First-principles data

orthorhombic MgS (magnesium sulfide) (Pmmn), gold at the magnesium position (site 2 of 2), substitution level 1/24 | DFT (LDA) | computed widest gap near the Fermi level: 2.285 eV | computed gap between filled and empty levels: 0.200 eV
LiMnO2 (Fddd), neutral O vacancy, 32-atom cell | r2SCAN+rVV10 | computed widest gap near the Fermi level: 1.081 eV | computed gap between filled and empty levels: 1.081 eV
monoclinic K<sub>2</sub>YBiS<sub>4</sub> (potassium yttrium bismuth sulfide) (P2/m), neutral yttrium interstitial, 32-atom host supercell | DD-r2SCANH (remark: doubtful: a hybrid seldom loses a moment, so this one has probably kept a false state from its start) | computed widest gap near the Fermi level: 1.376 eV | computed gap between filled and empty levels: 0.000 eV | net spin moment of the cell: 0.000 μB | largest spin moment on one atom: 0.000 μB
rhombohedral CsYbCl<sub>3</sub> (cesium ytterbium chloride) (R-3m), rubidium at the cesium position, substitution level 1/7 | HISS+SOC | computed widest gap near the Fermi level: 3.026 eV | computed gap between filled and empty levels: 3.026 eV
rhombohedral Na<sub>2</sub>SrSnI<sub>6</sub> (sodium strontium tin iodide) (R3), neutral sodium vacancy defect (site 1 of 2), 40-atom host supercell | DD-RSH-CAM | computed widest gap near the Fermi level: 3.317 eV | net spin moment of the cell: 1 μB | largest spin moment on one atom: 0.066 μB
rhombohedral Ga<sub>6</sub>AsSb<sub>5</sub> (R3), silicon at the gallium position (site 4 of 4), substitution level 1/12 | DFT-HSE06 | computed widest gap near the Fermi level: 0.409 eV | computed gap between filled and empty levels: 0.000 eV
Ba2Ca2As2O (I4/mmm) | DSH | computed widest gap near the Fermi level: 1.381 eV | computed gap between filled and empty levels: 1.381 eV
ringwoodite (Mg<sub>2</sub>SiO<sub>4</sub>) | DD-RSH-CAM | computed widest gap near the Fermi level: 9.317 eV | computed gap between filled and empty levels: 9.317 eV; vs observed: Mg2SiO4 (forsterite, Pnma): band gap = 7.8 eV
orthorhombic Cs<sub>2</sub>Cu<sub>2</sub>ZrTe<sub>4</sub> (cesium copper zirconium telluride) (C222) | HISS | computed widest gap near the Fermi level: 2.190 eV | computed gap between filled and empty levels: 2.190 eV
monoclinic LaVO<sub>4</sub> | DD-r2SCANH | computed widest gap near the Fermi level: 6.260 eV | computed gap between filled and empty levels: 6.260 eV; vs observed: band gap = 3.5 eV (monoclinic monazite, powder)
monoclinic O<sub>2</sub>I (P2<sub>1</sub>/c), neutral oxygen interstitial, 24-atom host supercell | r2SCAN+D4 | computed widest gap near the Fermi level: 1.981 eV | computed gap between filled and empty levels: 1.981 eV
MgLa2GeO6 (R-3) | DD-RSH-CAM | computed widest gap near the Fermi level: 7.267 eV | computed gap between filled and empty levels: 7.267 eV
orthorhombic WMoS<sub>3</sub>Se (Imm2), vanadium at the molybdenum position (site 1 of 2), substitution level 1/4 | HSE06+D3(BJ) | computed widest gap near the Fermi level: 0.919 eV | computed gap between filled and empty levels: 0.000 eV
rhombohedral Cs<sub>2</sub>NaCoF<sub>6</sub> (cesium sodium cobalt fluoride) (R-3m) | r2SCAN0 (remark: doubtful) | computed widest gap near the Fermi level: 5.274 eV
monoclinic Ga<sub>5</sub>Al<sub>3</sub>P<sub>5</sub>As<sub>3</sub> (Pm) | DFT-PBEsol | computed widest gap near the Fermi level: 0.421 eV | computed gap between filled and empty levels: 0.421 eV
monoclinic Sc<sub>7</sub>AlN<sub>8</sub> (scandium aluminum nitride) (P2/m), oxygen at the nitrogen position (site 3 of 4), substitution level 1/16 | DFT-r2SCAN | computed widest gap near the Fermi level: 0.604 eV | computed gap between filled and empty levels: 0.000 eV
In2GaSe3 (C2/m) | TM | computed widest gap near the Fermi level: 1.200 eV | computed gap between filled and empty levels: 1.200 eV
InGaSe2 (Pmma), Tl substituting for In, 1 in 8 | DD-r2SCANH | computed widest gap near the Fermi level: 1.684 eV | computed gap between filled and empty levels: 1.684 eV
monoclinic Pb<sub>7</sub>S<sub>5</sub>SeTe (Cm) | DFT-HSE06 | computed widest gap near the Fermi level: 0.878 eV | computed gap between filled and empty levels: 0.878 eV
rhombohedral GeSb<sub>2</sub>Te<sub>4</sub> (R3m), titanium at the germanium position, substitution level 1/7 | PBE0 (remark: doubtful) | computed widest gap near the Fermi level: 0.754 eV | computed gap between filled and empty levels: 0.754 eV
orthorhombic Ba<sub>2</sub>CaPd<sub>3</sub>O<sub>6</sub> (barium calcium palladium oxide) (Fmmm), copper at the palladium position (site 2 of 2), substitution level 1/6 | r2SCAN+D3(BJ) | computed widest gap near the Fermi level: 1.342 eV | computed gap between filled and empty levels: 1.342 eV
LiCaAlN2 (P21/c) | HSEsol | computed widest gap near the Fermi level: 3.972 eV | computed gap between filled and empty levels: 3.972 eV
tetragonal CsLiCl<sub>2</sub> (cesium lithium chloride) (P4/nmm), bromine at the chlorine position (6-fold site), substitution level 1/16 | DFT-HSE06 | computed widest gap near the Fermi level: 6.483 eV | computed gap between filled and empty levels: 6.483 eV
monoclinic Mg<sub>2</sub>Sn<sub>2</sub>PAs<sub>3</sub> (C2), gallium at the tin position, substitution level 1/8 | DFT-HSE06 | computed widest gap near the Fermi level: 1.450 eV | computed gap between filled and empty levels: 0.000 eV
clausthalite (PbSe), rhodium at the lead position, substitution level 1/16 | SOGGA11-X (remark: doubtful) | computed widest gap near the Fermi level: 0.331 eV | computed gap between filled and empty levels: 0.000 eV; vs observed: undoped PbSe (halite, Fm-3m): band gap = 0.26 eV (298 K)
orthorhombic InGa<sub>7</sub>P<sub>2</sub>As<sub>6</sub> (Cmm2) | DFT-HSE06 | computed widest gap near the Fermi level: 1.446 eV | computed gap between filled and empty levels: 1.446 eV
ZnWO4 (P2/c) | r2SCAN+D3(BJ) | computed widest gap near the Fermi level: 3.288 eV | computed gap between filled and empty levels: 3.288 eV
trigonal LiYMo<sub>3</sub>O<sub>8</sub> (lithium yttrium molybdenum oxide) (P3m1) | DFT (LDA) | computed widest gap near the Fermi level: 1.272 eV | computed gap between filled and empty levels: 1.272 eV
tetragonal LiCd<sub>2</sub>InTe<sub>4</sub> (lithium cadmium indium telluride) (I-42m), silicon at the indium position, substitution level 1/4 | DFT-PBEsol (remark: doubtful: the moment doesn't fit the electron count, so bands are partly filled on this k-mesh) | computed widest gap near the Fermi level: 0.914 eV | computed gap between filled and empty levels: 0.000 eV
tetragonal Cs<sub>2</sub>TaSI<sub>5</sub> (I4mm), bromine at the sulfur position, substitution level 1/4 | DFT-HSE06 (remark: doubtful) | computed widest gap near the Fermi level: 1.013 eV
monoclinic MgCd<sub>3</sub>Te<sub>4</sub> (magnesium cadmium telluride) (Cm), aluminum at the cadmium position (site 2 of 3), substitution level 1/12 | DFT-HSE06 | computed widest gap near the Fermi level: 1.629 eV | computed gap between filled and empty levels: 0.000 eV
cubic In<sub>2</sub>Si<sub>2</sub>O<sub>7</sub> (Fd-3m), cobalt at the silicon position, substitution level 1/8 | DFT-PBEsol | computed widest gap near the Fermi level: 1.452 eV | computed gap between filled and empty levels: 0.000 eV